Computed values

We ran r2SCAN+D3(BJ) on SrCaW2O8 in I-4 (remark: doubtful) and found that its harmonic mean of the directional hole effective masses is 2.297 m₀.
When ordered In₁.₅Al₀.₅O₃ in R-3, rhombohedral is calculated with r2SCAN+D3(BJ) (remark: doubtful), the harmonic mean of the directional hole effective masses is 4.119 m₀.
When the yttrium gold germanide Y₃Au₂Ge in P4/mmm, tetragonal is calculated with PET-MAD-S 1.6 (machine-learned potential), the formation energy from the elements is -0.85 eV per atom.
We ran DFT-r2SCAN on the lead cadmium sulfide Pb₃CdS₄ in R-3m, rhombohedral (remark: without LO-TO splitting) and found that its maximum zone-center phonon frequency (no LO-TO splitting) is 247 cm⁻¹.
When the zinc lead phosphide ZnPbP₂ in I-42d, tetragonal is calculated with DFT-PBEsol, the minimum optical phonon frequency ω_min at the Γ point (imaginary modes negative) is 59.11 cm⁻¹.
We ran DFT-HSE06 on the Nb-Mn compound Nb₂Mn in I4/mcm, tetragonal and found that its volume per atom is 17.1 A^3/atom.
We ran PBEsol+DMFT on the Ta-Cr-Ir compound TaCrIr₁₀ in C2/m, monoclinic and found that its maximum dynamically screened moment of a d shell in the paramagnetic state is 0.804 Bohr magnetons, its maximum short-time (τ = 0) d-shell moment is 2.203 Bohr magnetons and its mass enhancement m*/m is 1.200.
When the rubidium silver gallium fluoride RbAgGaF₆ in C2, monoclinic is calculated with DFT-HSE06 (remark: doubtful: the average over energy may be far from the value at the Fermi level itself, and can even change the other way), the DOS within ~0.2 eV of EF is 0.570 states/eV per atom.
We ran DFT-HSE06 on the lithium magnesium hydride LiMgH₃ in R3c, rhombohedral (shear strain of +1.5% between the [11-20] and [1-100] directions) and found that its theoretical band gap Eg is 5.11 eV.
We ran DFT-HSE06 on LiBrF₂ in R-3m, rhombohedral and found that its formation energy from the elements is -1.70 eV per atom.
When KHS in P21/m (-2.4% biaxial strain in the (001) plane) is calculated with DFT-PBEsol, the ε(0) is 6.3.
When the Ni-Au-In compound NiAuIn₂ in P4/mmm, tetragonal (pressurized to 10 GPa) is calculated with r2SCAN-L, the DOS within ~0.2 eV of EF is 0.279 states/eV per atom and the mean Fermi velocity ⟨vF⟩ is 10.20 10⁵ m/s.
When InGe₂NbO₈ in I-4m2, tetragonal is calculated with DFT-r2SCAN, the effective mass of electrons is 1.56 m₀.
When VTi₂SiC₄ in P3m1, trigonal (uniaxial strain ε = -1.5% along [11-20]) is calculated with DFT-r2SCAN, the mean strain normal to the load axis is 0.424 %.
When the lithium thallium bromide LiTlBr₂ in Cmcm, orthorhombic is calculated with DFT-HSE06, the effective mass of electrons is 0.51 m₀.
In the lab, Ti (P63/mmc) shows a volume of 17.66 Å³/atom (diffraction). When omega-phase titanium is calculated with SCAN, the volume per atom is 16.9 A^3/atom.
When the potassium tantalum bismuth oxide K₃Ta₂BiO₉ in P-3m1, trigonal is calculated with DFT-PBEsol, the Voigt–Reuss–Hill shear modulus is 109.5 GPa, the E_Hill is 270.0 GPa, the c11 is 307.2 GPa, the c12 is 87.65 GPa and the c13 is 111.2 GPa.
When the ruthenium copper phosphide RuCuP in F-43m, cubic (in the RuPdP lattice) is calculated with DFT-r2SCAN, the DOS within ~0.2 eV of EF is 0.521 states/eV per atom, the mean Fermi velocity ⟨vF⟩ is 6.028 10⁵ m/s, the direction-averaged Drude plasma frequency is 6.376 eV and the product of resistivity and electron mean free path, averaged over directions is 8.374 10⁻¹⁶ Ω m².
When the V-Pt-Cd compound V₆PtCd in Pm-3, cubic is calculated with MS-PBEl, the volume per atom is 14.2 A^3/atom.
We ran DFT-r2SCAN on Au2AgZn in P4/mmm (at 3 GPa) and found that its minimum optical phonon frequency ω_min at the Γ point (imaginary modes negative) is 65.74 cm⁻¹.
We ran r2SCAN+rVV10 on the lead zinc selenide Pb₃Zn₂Se₅ in R3m, rhombohedral (ε_biax = +1% in the (0001) plane) and found that its a is 4.186 Å, its c lattice constant is 54.12 Å, its D_calc is 6.959 g/cc, its nearest-neighbor distance averaged over all atoms is 2.632 Å, its minimum first-shell distance around Pb is 2.862 Å and its maximum first-shell Pb–neighbour separation r_max is 2.891 Å.
When Hf₂Pt₂Se₇Te in P3m1, trigonal (pressurized to 2 GPa) is calculated with rVV10 (remark: without LO-TO splitting), the maximum zone-center phonon frequency (no LO-TO splitting) is 215 cm⁻¹.
When the Sc-Ag-Zn compound Sc₃Ag₂Zn in P4/mmm, tetragonal (in the Sc₃Ni₂Zn lattice) is calculated with DFT-PBEsol, the nearest-neighbor distance averaged over all atoms is 2.743 Å and the avg. NN distance at the Ag site (8 neighbors) is 2.783 Å.
When the scandium indium aluminum nitride Sc₂InAl₂N₅ in I4mm, tetragonal is calculated with PET-OMAD-S (machine-learned potential), the formation energy from the elements is -1.19 eV per atom.
We ran PBEsol+DMFT on RuN2 in Pnnm and found that its maximum dynamically screened moment of a d shell in the paramagnetic state is 0.115 Bohr magnetons, its maximum short-time (τ = 0) d-shell moment is 1.465 Bohr magnetons and its mass enhancement m*/m is 1.183.
When argutite (germanium dioxide) is calculated with DFT-r2SCAN, the minimum optical phonon frequency ω_min at the Γ point (imaginary modes negative) is 166.5 cm⁻¹.
We ran DFT (LDA) on the Fe-Zn-Ga-Al compound Fe₄ZnGa₃Al₄ in Imm2, orthorhombic (remark: doubtful: it includes the strain energy of another functional's geometry) and found that its alloy formation enthalpy from the I4mm parent compounds FeGaAl and FeZnAl is 4.958 meV/atom.
When the copper arsenide Cu₄As in I4/m, tetragonal is calculated with WC, the DOS within ~0.2 eV of EF is 0.296 states/eV per atom.
We ran DFT-r2SCAN on the Ti-Rh compound TiRh₅ in Cmmm, orthorhombic (uniaxial strain ε = +2% along [001]) and found that its maximum first-shell Ti–neighbour separation r_max is 2.731 Å and its mean strain normal to the load axis is -0.637 %.
We ran rVV10 on MgPb3SnS5 in R3m (-1.2% uniaxial strain along [0001]) and found that its theoretical band gap Eg is 0.20 eV.
In experiments on unstrained NiSn (P63/mmc), the volume is 18.18 Å³/atom (diffraction). We ran OFR2 on the Ni-Sn compound NiSn in P6₃/mmc, hexagonal (uniaxial strain ε = -0.75% along [0001]) and found that its volume per atom is 16.7 A^3/atom.
When Zr₂TiS₃H₃Br₃ in Cm, monoclinic is calculated with HSE06+D3, the D_calc is 4.564 g/cc, the nearest-neighbor distance averaged over all atoms is 2.256 Å, the a is 5.991 Å, the b-axis length is 10.38 Å, the c lattice constant is 6.955 Å and the lattice angle β of the conventional cell is 106.6 deg.